Simulation summary

Compound & Symmetry & Theory & Remark & ΔE_f [eV atom⁻¹] & measured \\
\hline
PbGeSi & Imma & RPBE & - & 0.27 & - \\
GeZrSi2O8 & I-4m2 & WC & doubtful: it includes the strain energy of another functional's geometry & -2.59 & - \\
HfNbSiGe & Pmmm & PET-OMat-S (machine-learned potential) & - & -0.34 & - \\
TaNb2ZrSi8 & C222 & WC & doubtful: it includes the strain energy of another functional's geometry & -0.60 & - \\
ordered HfS1.75Se0.25 & R3m & PET-OMat-S (machine-learned potential) & - & -1.55 & - \\
NbLaO4 & P21 & r²SCAN & doubtful: it includes the strain energy of another functional's geometry & -3.33 & - \\
AgMo & Pm-3m & PW91 & - & 0.96 & - \\
KTaO3 & R-3 & SevenNet-l3i5 (machine-learned potential) & - & -2.66 & KTaO3 (perovskite, Pm-3m): formation enthalpy = -1408 kJ/mol (powder, calorimetry) \\
Ba2Sr2Mn3F14 & P-62m & PBE+U & - & -3.65 & - \\
SnGeSi2O8 & C2/m & PBE & - & -1.91 & - \\
Al3GaZn2O8 & Cm & SevenNet-l3i5 (machine-learned potential) & - & -2.30 & - \\
ordered Sc0.75In0.25N & Pmmm & PET-MAD-S 1.6 (machine-learned potential) & - & -1.64 & - \\
PdNiB2 & Pmn21 & PBE & doubtful: it includes the strain energy of another functional's geometry & -0.07 & - \\
Nb3Ti2N5 & R-3m & r²SCAN+D3(BJ)-ATM & doubtful: it includes the strain energy of another functional's geometry & -1.51 & - \\
r-BN & - & r²SCAN+rVV10 & - & -1.41 & formation enthalpy = -247.6 kJ/mol, or -1.283 eV/atom (r-BN (rhombohedral), 298 K, derived from measured w-BN to r-BN transformation enthalpy, transformation enthalpy calorimetry) \\
ZnCoNbY & Amm2 & revPBE & doubtful: it includes the strain energy of another functional's geometry & 0.05 & - \\